Calculated properties

crystal & space group & case & observed & functional & theoretical min. direct gap [eV] \\
\hline
InAlN2 & R3m & - & Al0.5In0.5N (alloy, wurtzite, P63mc): optical gap = 2.56 eV (film, sputtered on sapphire, degenerate n-type 10^20-10^21 cm-3, Burstein-Moss shifted) & DFT-HSE06 & 1.941 \\
Sb2SSeI2 & Pmn2_1 & ε_biax = -3% in the (001) plane, all other strains zero & - & PBE+D3(BJ) & 1.462 \\
β-gallium selenide & - & under biaxial strain of +0.8% in the (0001) plane & unstrained GaSe (P63/mmc): smallest direct gap = 1.97 eV (powder, diffuse reflectance) & PBE+D3(BJ) & 0.660 \\
Li4SnCO6 & C2 & at 16 GPa & - & DFT-r2SCAN & 4.559 \\
2H-copper scandium oxide & P6_3/mmc & - & CuScO2 (3-layer polytype, R-3m): optical gap = 3.88 eV (powder, UV-vis absorption spectra) & GW (G₀W₀@PBE) & 3.448 \\
hexagonal boron nitride & - & ε = -3% along [1-100], all other strain components zero & BN (hexagonal (layered), P63/mmc): smallest direct gap = 6.42 eV (film, 300 K, photocurrent excitation spectroscopy) & HSE06@PBE & 4.975 \\
In3GaS4 & - & sheet, -0.5% biaxial strain in its plane & - & HSE03 & 2.909 \\
SrCdF4 & R-3m & at 4 GPa & - & PBE0@PBE & 7.641 \\
HgCd5Te6 & Cm & - & - & SCAN & 0.561 \\
ε-indium monoselenide & P-6m2 & - & band gap = 1.31 eV (4 K, near-band-edge photoluminescence peak) & DFT-PBE & 0.292 \\
ScInN2 & P3m1 & at the lattice parameters of ScGaN2 & - & GW (G₀W₀@PBE) & 2.811 \\
ScGeSe2I & I-4m2 & - & - & PW91 & 0.899 \\
ScGaAlN3 & Imm2 & under biaxial strain of +1% in the (001) plane & - & DFT-PBE & 2.033 \\
SnSiC2 & P-4m2 & at the lattice parameters of GeSiC2 & - & B3LYP & 3.841 \\
Ge3Si5 & Amm2 & under biaxial strain of +1.5% in the (001) plane & - & PBEsol0 & 1.533 \\
BaSrZr2O6 & R3m & under biaxial strain of +2.25% in the (0001) plane & - & HSE06@PBE & 4.892 \\
W2Se3S & - & isolated sheet, in-plane εxx = εyy = +2.4% & - & DFT-PBEsol & 1.325 \\
SnBiSbTe4 & - & isolated sheet & - & DFT-PBE & 0.837 \\
InAl5N6 & Cm & - & - & revTPSS & 2.473 \\
In2GaP3 & I-4m2 & under biaxial strain of -2% in the (001) plane & - & GW (G₀W₀@PBE) & 1.563 \\
Pb2HfTiS6 & Pmm2 & at 4 GPa & - & DFT-PBEsol & 0.484 \\
Cs2SnBr3I3 & R3m & - & Cs2SnBr3I3 (cubic, Fm-3m): band gap = 1.43 eV & DFT (LDA) & 0.470 \\
Rb3Na2Br5 & I4/mmm & ε_biax = +4.5% in the (001) plane, all other strains zero & - & r²SCAN+D3(BJ) & 4.415 \\
defect chalcopyrite cadmium gallium selenide & - & under biaxial strain of -1% in the (001) plane & unstrained CdGa2Se4 (thiogallate, I-4): smallest direct gap = 2.32 eV (300 K, allowed transition, optical) & HSE06@PBE & 2.099 \\
ZnIn2O4 (zinc indate) & Pnma & at 6 GPa & - & DFT-r2SCAN & 1.281 \\
RbScO2 & P6_3/mmc & under biaxial strain of -1.5% in the (0001) plane & - & DFT-PBE & 3.921 \\
SrPbTi2O6 & I-42m & on the lattice of SrCaTi2O6 & - & DFT (LDA) & 1.907 \\
half-Heusler zirconium nickel tin & - & under biaxial strain of +1% in the (001) plane & unstrained ZrNiSn (half-Heusler, F-43m): smallest direct gap = 1.0 eV (single crystal, optical reflectivity with Kramers-Kronig analysis) & DFT-PBEsol & 0.824 \\
Ba2ZrSnO6 & Fm-3m & +1.2% shear strain between [001] and [110] & unstrained BaZr0.5Sn0.5O3 (alloy, Pm-3m): band gap = 4.2 eV (UV-vis diffuse reflectance at room temperature) & HSE06@PBE & 6.072 \\
Al2PAs & P3m1 & [11-20] axis strained uniaxially by +1% & - & HSEsol & 2.861 \\
AlGa2N3 & P3m1 & - & AlGa2N3 (alloy, P63mc): band gap = 4.09 eV (film, photoluminescence peak) & optB88-vdW & 2.602 \\
YIn2AlO6 & R3 & - & - & B3LYP & 4.754 \\